Computed values

Q: What does HSE06 give for ThMgN₂ (Pmmn)?
A: The volume is 16 Å³/atom.

Q: What does PET-OMAD-S (machine-learned potential) give for Al₂GaAs₂Sb (Imm2) (biaxial ε∥ = +1.2%, (010) plane)?
A: The volume is 25 Å³/atom.

Task: estimate the HSE06 result for BaGeTe₂ (R3̄m).
Answer: electron effective mass 0.21 m_e

Task: estimate the rVV10 result for PtNa₂I₆ (R3̄) (uniaxial [112̄0] strain of +3%, laterally clamped).
Answer: energy relative to the unstrained cell 2.789 meV/atom and uniaxial stress, positive in tension 0.822 GPa

Q: What does HSE06 give for PbIrRuO₆ (P312) (under 8 GPa) (remark: doubtful)?
A: The calculated band gap is 0.0 eV.

Q: What does rVV10 give for ReNb₂ZrS₈ (P3m1) ((0001) plane strained biaxially by +1.6%, remaining dimensions unchanged)?
A: The lowest optical phonon at the zone centre (negative if imaginary) is 13.68 cm⁻¹.

Task: estimate the r²SCAN result for Sn₂Cu₅Au (I4/mmm).
Answer: resistivity from phonons at 300 K (in the basal plane) 9.079 μΩ cm, resistivity from phonons at 300 K (along c) 9.596 μΩ cm, electron-phonon coupling constant λ 0.438 and electrons' mean free path at 300 K 10.05 nm

Task: estimate the PET-MAD-S 1.6 (machine-learned potential) result for RuPdAs (P4/nmm).
Answer: elastic constant C11 207.9 GPa, elastic constant C12 98.25 GPa, elastic constant C13 134.5 GPa, elastic constant C33 285.7 GPa and elastic constant C44 -57.75 GPa

Q: What does r²SCAN give for TiCs₂Se₃ (Cmcm) (biaxial ε∥ = +2%, (010) plane) (remark: without LO-TO splitting)?
A: The highest zone-center phonon is 356 cm-1.

Task: estimate the WC result for TaKO₃ (Pm3̄m) (biaxial ε∥ = -0.75%, (110) plane).
Answer: volume 13 Å³/atom
In the lab, unstrained TaKO3 (Pm-3m) shows a volume of 12.69 Å³/atom (298 K, diffraction).

Q: What does HSE06 give for Au₅Rh₃Ti₄ (C2/m)?
A: The density of states within about 0.4 eV of the Fermi level is 0.633 states/eV per atom, the highest zone-centre vibration of the computed cell is 264.3 cm⁻¹ and the energy of mixing from TiRh2 and TiAu2 in the Cmmm structure is 43.67 meV/atom.

Task: estimate the LAK result for Sn₃Si₄Ge₂C₃ (Cm) (remark: doubtful: it includes the strain energy of another functional's geometry).
Answer: energy of mixing from SnGe2C and SnSi2C in the R3m structure 43.07 meV/atom

Q: What does PET-OMat-S (machine-learned potential) give for VCa₂O₃ (Immm) (uniaxial strain ε = +0.8% along [010])?
A: The volume is 13 Å³/atom.

Task: estimate the r²SCAN+rVV10 result for GaIn₂BAs₄ (Pmm2).
Answer: formation energy -0.1 eV/atom

Q: What does PET-OMat-S+D3(BJ) (machine-learned potential) give for ScYLi₂I₈ (C2/m)?
A: The formation energy is -1.6 eV/atom.

Task: estimate the PBEsol result for Al₄InAs₂Sb₃ (Cm) (uniaxial strain ε = -1% along [010]).
Answer: calculated smallest direct gap 0.771 eV

Q: What does r²SCAN give for Ga₂CaS₂Se₂ (Cccm)?
A: The lowest optical phonon at the zone centre (negative if imaginary) is 52.87 cm⁻¹.

Task: estimate the PBEsol result for ZnCuMn₃Hf (R3m).
Answer: volume 13 Å³/atom

Q: What does vdW-DF3-opt1 give for PdTa (P4/nmm) (biaxial ε∥ = +3%, (001) plane)?
A: The density of states within about 0.2 eV of the Fermi level is 0.637 states/eV per atom, the mean Fermi velocity is 3.998 10⁵ m/s, the energy relative to the unstrained cell is 26.92 meV/atom and the mean in-plane stress, positive in tension is 8.702 GPa.

Q: What does MACE-MPA-0 (machine-learned potential) give for AuLa₂LiO₂Te₂ (P4̄m2) ((001) plane strained biaxially by +1.5%, remaining dimensions unchanged)?
A: The energy relative to the unstrained cell is 4.517 meV/atom and the mean in-plane stress, positive in tension is 2.125 GPa.

Task: estimate the GFN1-xTB (tight binding) result for VGa₃O₇ (R3m).
Answer: volume 12 Å³/atom

Q: What does PBEsol+SOC give for Ga₂Cr₄VTa (I4/mmm) (remark: doubtful)?
A: The density of states within about 0.2 eV of the Fermi level is 1.069 states/eV per atom, the largest spin moment on one atom is 1.572 μB and the largest orbital moment on one atom, in size is 0.027 μB.

Task: estimate the GAM result for YLuO₃ (P2/m).
Answer: hole mass (harmonic mean over directions) 0.899 m_e, shear modulus (Hill average) 34.46 GPa, Young's modulus (Hill average) 95.38 GPa, highest zone-centre vibration of the computed cell 574.5 cm⁻¹, Poisson's ratio (Hill average) 0.384 and longitudinal speed of sound in a polycrystal 4.936 km/s

Task: estimate the optB88-vdW result for Ni₂B (I4/mcm) (biaxial ε∥ = +2%, (001) plane).
Answer: density of states within about 0.2 eV of the Fermi level 0.670 states/eV per atom